Simulation summary

Calculations on zincblende GaP [F-43m] with PET-OMAD-S+D3(BJ) (machine-learned potential) yield a volume per atom of 19.5 Å³/atom. Experimentally, it has a volume of 20.24 Å³/atom (diffraction).
Calculations on YSc2N3 [P-3m1] with PET-OMat-S (machine-learned potential) yield a volume per atom of 12.6 Å³/atom.
Calculations on ZnNiTe2 [P-3m1] with GGA-PBEsol yield a density ρ of 7.840 g/cc, a mean NN distance of 2.657 Å, a unit-cell parameter a of 4.219 Å, a unit-cell edge length c of 5.210 Å and a mean distance d_avg of the 8 nearest atoms from the Zn site of 2.767 Å.
Calculations on NiFe7N2 [P4/mmm] with RPBE yield a DOS near EF (about ±0.2 eV) of 0.795 states/eV per atom, a DOS spin polarization near EF of -65.46 % and a maximum local spin moment of 2.916 Bohr magnetons.
With GGA-PBEsol, we obtain for a 2D slab of GeS (+2.4% uniaxial strain in its plane, at right angles to a shortest lattice vector, other dimensions held) a strain energy of 1.593 meV per atom and a uniaxial stress (tension positive) of 0.555 N/m.
Calculations on BaSrZrTiO6 [P4_2/m] with GGA-PBEsol yield a volume per atom of 13.2 Å³/atom.
With LDA, we obtain for NiTa2 [Fm-3m] a DOS near EF (about ±0.2 eV) of 1.186 states/eV per atom.
With HSE06@PBE, we obtain for GeSiO4 [C2] (+0.75% biaxial strain in the (001) plane) a computed VBM–CBM gap of 5.81 eV.
Calculations on Tl2Ga2SbBi3 [Pm] (-2.4% biaxial strain in the (001) plane) with PET-OMat-S (machine-learned potential) (remark: doubtful: it relaxed to a cell whose proportions differ from the given one's by over 8%) yield a volume per atom of 30.4 Å³/atom.
With PET-OMat-S (machine-learned potential), we obtain for HgCdSb [F-43m] a volume per atom of 28.2 Å³/atom.
With GGA-PBEsol, we obtain for Rb3NbO8 [I-42m] an E_form of -1.66 eV atom⁻¹.
Calculations on MgTiCo6C2 [P4/mmm] with vdW-DF2 (remark: doubtful: the average over energy may be far from the value at the Fermi level itself, and can even change the other way) yield a DOS near EF (about ±0.2 eV) of 0.431 states/eV per atom.
With HSE06@PBE, we obtain for CdZnS2 [P3m1] (+0.75% uniaxial strain along [1-100]) a computed lowest direct bandgap of 2.252 eV.
Calculations on PbSnS2 [R-3m] with GGA-PBE yield a lowest ω_opt(Γ) (< 0 if imaginary) of 33.06 1/cm.
With r²SCAN, we obtain for ferroelectric LiTaO3 [R3c] (remark: without LO-TO splitting) a highest-frequency Γ mode without LO–TO splitting of 917 1/cm.
Calculations on GaAl4Sb5 [Imm2] (+2% uniaxial strain along [010]) with GGA-PBEsol yield a unit-cell parameter a of 4.357 Å, a cell parameter along the b axis of 22.21 Å, a unit-cell edge length c of 6.091 Å, a density ρ of 4.432 g/cc, a mean NN distance of 2.667 Å and a minimum distance from Al to its nearest neighbors of 2.670 Å.